Calculated properties

We ran PET-OMat-S (machine-learned potential) on AlCu2Ba (space group P6_3/mmc) (remark: without LO-TO splitting) and found that its maximum zone-center phonon frequency (no LO-TO splitting) is 296 cm⁻¹.
When V2TiN (space group P4/nmm) is calculated with PET-OMAD-S (machine-learned potential) (remark: without LO-TO splitting), the maximum zone-center phonon frequency (no LO-TO splitting) is 636 cm⁻¹.
When In4GaAlP6 (space group P3m1) is calculated with GFN1-xTB (tight binding) (remark: without LO-TO splitting), the maximum zone-center phonon frequency (no LO-TO splitting) is 384 cm⁻¹.
We ran r²SCAN on SnGaCu (space group F-43m) (remark: without LO-TO splitting) and found that its maximum zone-center phonon frequency (no LO-TO splitting) is 169 cm⁻¹.
We ran r²SCAN on PbZnAg2Te4 (space group I-42m) (remark: without LO-TO splitting) and found that its maximum zone-center phonon frequency (no LO-TO splitting) is 177 cm⁻¹.
We ran r²SCAN on Be2SeTe (space group I-42d) (+0.75% biaxial strain in the (100) plane) (remark: without LO-TO splitting) and found that its maximum zone-center phonon frequency (no LO-TO splitting) is 564 cm⁻¹.
We ran PBEsol on NiAu2Sr2O2Se2 (space group I4/mmm) (on the lattice of Sr2Ag2NiO2Se2) (remark: without LO-TO splitting) and found that its maximum zone-center phonon frequency (no LO-TO splitting) is 424 cm⁻¹.
When rock salt BaTe (space group Fm-3m) (-1.5% biaxial strain in the (110) plane) is calculated with PBEsol (remark: without LO-TO splitting), the maximum zone-center phonon frequency (no LO-TO splitting) is 108 cm⁻¹.
When Ge3Sb2Se2Te4 (space group R3m) is calculated with rVV10 (remark: without LO-TO splitting), the maximum zone-center phonon frequency (no LO-TO splitting) is 182 cm⁻¹.
When YKF4 (space group P4/mmm) is calculated with PET-MAD-S 1.6 (machine-learned potential) (remark: without LO-TO splitting), the maximum zone-center phonon frequency (no LO-TO splitting) is 412 cm⁻¹.
When WZ InP (-0.8% uniaxial strain along [11-20]) is calculated with GFN1-xTB (tight binding) (remark: without LO-TO splitting), the maximum zone-center phonon frequency (no LO-TO splitting) is 338 cm⁻¹. Experiment gives unstrained InP (zinc blende (B3), F-43m) a highest zone-centre phonon of 306.9 cm⁻¹ (confocal micro-Raman).
When PdBa2Ge (space group R3m) is calculated with PBEsol (remark: without LO-TO splitting), the maximum zone-center phonon frequency (no LO-TO splitting) is 182 cm⁻¹.
We ran HSE06 on 2H-Si (+1.5% shear strain between [1-100] and [0001]) (remark: without LO-TO splitting) and found that its maximum zone-center phonon frequency (no LO-TO splitting) is 523 cm⁻¹. In the lab, unstrained Si (4-layer polytype, P63/mmc) shows a highest zone-centre phonon of 516 cm⁻¹ (powder, Raman at room temperature).
When BaLaNb2O6 (space group P4/mmm) is calculated with MACE-MPA-0 (machine-learned potential) (remark: without LO-TO splitting), the maximum zone-center phonon frequency (no LO-TO splitting) is 623 cm⁻¹.
When CoAsS (space group Pmn2_1) (+3.6% shear strain between [010] and [001]) is calculated with r²SCAN (remark: without LO-TO splitting), the maximum zone-center phonon frequency (no LO-TO splitting) is 399 cm⁻¹.
We ran PBEsol on Cu2WTa (space group Pm) (remark: without LO-TO splitting) and found that its maximum zone-center phonon frequency (no LO-TO splitting) is 261 cm⁻¹.
We ran PBEsol on Cd2Au2YMg (space group P-3m1) (remark: without LO-TO splitting) and found that its maximum zone-center phonon frequency (no LO-TO splitting) is 238 cm⁻¹.
When CrNi2Ag (space group P4/mmm) is calculated with PBEsol (remark: without LO-TO splitting), the maximum zone-center phonon frequency (no LO-TO splitting) is 306 cm⁻¹.
When Zn3Cd2O5 (space group Cm) (+2.4% uniaxial strain along [100]) is calculated with PET-MAD-S 1.6 (machine-learned potential) (remark: without LO-TO splitting), the maximum zone-center phonon frequency (no LO-TO splitting) is 539 cm⁻¹.
When SnInAg2 (space group Amm2) is calculated with SevenNet-l3i5 (machine-learned potential) (remark: without LO-TO splitting), the maximum zone-center phonon frequency (no LO-TO splitting) is 126 cm⁻¹.
When Bi2Mn2Sr (space group P-3m1) is calculated with HISS (remark: not the ground state; without LO-TO splitting), the maximum zone-center phonon frequency (no LO-TO splitting) is 168 cm⁻¹.
We ran HSE06+D3 on OsO4 (space group I-42m) (at 6 GPa) (remark: without LO-TO splitting) and found that its maximum zone-center phonon frequency (no LO-TO splitting) is 1078 cm⁻¹.
When SnGa5 (space group Cmmm) is calculated with HSE06 (remark: doubtful: it relaxed to a cell whose proportions differ from the given one's by over 8%; without LO-TO splitting), the maximum zone-center phonon frequency (no LO-TO splitting) is 134 cm⁻¹.
We ran HSE06+D3 on GaInSSe2 (space group R3m) (remark: without LO-TO splitting) and found that its maximum zone-center phonon frequency (no LO-TO splitting) is 412 cm⁻¹.
We ran MACE-MPA-0 (machine-learned potential) on Sn2ZnY (space group P4/nmm) (+1% biaxial strain in the (001) plane) (remark: without LO-TO splitting) and found that its maximum zone-center phonon frequency (no LO-TO splitting) is 163 cm⁻¹.
When PdNb (space group P4/nmm) is calculated with PET-OMat-S (machine-learned potential) (remark: without LO-TO splitting), the maximum zone-center phonon frequency (no LO-TO splitting) is 220 cm⁻¹.
We ran HISS on WAl5 (space group R32) (+1.2% uniaxial strain along [1-100]) (remark: without LO-TO splitting) and found that its maximum zone-center phonon frequency (no LO-TO splitting) is 420 cm⁻¹.
When Ge4S2SeTe (space group Cm) (at 2 GPa) is calculated with MACE-MPA-0 (machine-learned potential) (remark: without LO-TO splitting), the maximum zone-center phonon frequency (no LO-TO splitting) is 238 cm⁻¹.
We ran PET-MAD-S 1.6 (machine-learned potential) on Zn2Cd2SeS3 (space group C2) (remark: without LO-TO splitting) and found that its maximum zone-center phonon frequency (no LO-TO splitting) is 306 cm⁻¹.
We ran PBEsol on SnNiF6 (space group R-3) (at 10 GPa) (remark: without LO-TO splitting) and found that its maximum zone-center phonon frequency (no LO-TO splitting) is 599 cm⁻¹.
We ran PBEsol on AlInNbHf (space group P4mm) (remark: without LO-TO splitting) and found that its maximum zone-center phonon frequency (no LO-TO splitting) is 328 cm⁻¹.
When Zn2Mg3S5 (space group R3m) is calculated with PBEsol (remark: without LO-TO splitting), the maximum zone-center phonon frequency (no LO-TO splitting) is 406 cm⁻¹.